compound; symmetry; theory; refractive index; birefringence; expt.
rock-salt magnesium sulfide; -; r²SCAN, of the electrons alone, at long wavelengths; 2.213; 0.000; refractive index 2.271 (B1, at 589 nm)
RuAsTe; P2_1/c; r²SCAN, of the electrons alone, at long wavelengths; 4.250; 0.437; -
alpha-gallium oxide; -; r²SCAN, of the electrons alone, at long wavelengths; 2.001; 0.029; Ga2O3 (R-3c): refractive index 2.01 (film, 269 nm, at 633 nm, spectroscopic ellipsometry)
CsNb2O5F; Cc; r²SCAN, of the electrons alone, at long wavelengths; 2.042; 0.208; -
holmium pyrogermanate; P4_12_12; r²SCAN, of the electrons alone, at long wavelengths; 1.872; 0.012; -
BaSmO(BO3); P-6m2; r²SCAN, of the electrons alone, at long wavelengths; 1.867; 0.031; -
alpha-cesium molybdate; -; r²SCAN, of the electrons alone, at long wavelengths; 1.650; 0.013; -
K2ZrWO6; Fm-3m; r²SCAN, of the electrons alone, at long wavelengths; 2.225; 0.000; -
ordered Rb0.5Na0.5MgF3; Cmc2_1; r²SCAN, of the electrons alone, at long wavelengths; 1.417; 0.001; -
CuTaCl6; R-3; r²SCAN, of the electrons alone, at long wavelengths; 2.527; 0.117; -
MgZn(SeCN)4; R3; r²SCAN, of the electrons alone, at long wavelengths; 1.800; 0.294; -
BaTaNbO6; Pmc2_1; r²SCAN, of the electrons alone, at long wavelengths; 2.165; 0.222; -
SrAlTcO6; F-43m; PBEsol, of the electrons alone; 2.739; 0.000; -
indium(I) iodide; Cmcm; r²SCAN, of the electrons alone; 2.864; 0.185; -
KBiO2; C2/c; r²SCAN, of the electrons alone, at long wavelengths; 1.986; 0.311; -
NaLi2Sb; I-4m2; r²SCAN, of the electrons alone, at long wavelengths; 2.848; 0.008; -
Ac2Zr3O9; P2/c; r²SCAN, of the electrons alone, at long wavelengths; 2.084; 0.027; -
TlLuS2; R-3m; r²SCAN, of the electrons alone, at long wavelengths; 2.593; 0.134; -
NbRuAs; F-43m; r²SCAN, of the electrons alone, at long wavelengths; 4.464; 0.000; -
SrSiN2; P2_1/c; r²SCAN, of the electrons alone, at long wavelengths; 2.105; 0.050; -
NaAlS2; I4/mcm; PBEsol, of the electrons alone, at long wavelengths; 2.205; 0.159; -
NaAsSe2; Cc; r²SCAN, of the electrons alone, at long wavelengths; 2.453; 0.457; -
ordered Cs0.2Na0.4Li0.4Cl; Amm2; r²SCAN, of the electrons alone, at long wavelengths; 1.542; 0.020; -
Ag2BrCl; P4/mmm; r²SCAN, of the electrons alone; 2.206; 0.002; -
ScNb3WSe8; P63/mmc; r²SCAN, of the electrons alone, at long wavelengths; 3.816; 1.043; -
cubic zinc peroxide; -; r²SCAN, of the electrons alone, at long wavelengths; 1.947; 0.000; -
Ba2WO5; Pnma; r²SCAN, of the electrons alone, at long wavelengths; 2.054; 0.081; -
RbNbB2O6; Cc; r²SCAN, of the electrons alone, at long wavelengths; 1.781; 0.099; RbNbB2O6 (phase not stated): refractive index 1.777 (at 589 nm, middle principal value)
YBiXe2F6; Fm-3m; r²SCAN, of the electrons alone, at long wavelengths; 1.720; 0.000; -
rubidium carbonate; P6_3/mmc; r²SCAN, of the electrons alone, at long wavelengths; 1.522; 0.121; -
neodymium tantalate; P2_1; r²SCAN, of the electrons alone, at long wavelengths; 2.157; 0.046; -
La13Sc11O36; P-1; r²SCAN, of the electrons alone, at long wavelengths; 2.147; 0.047; -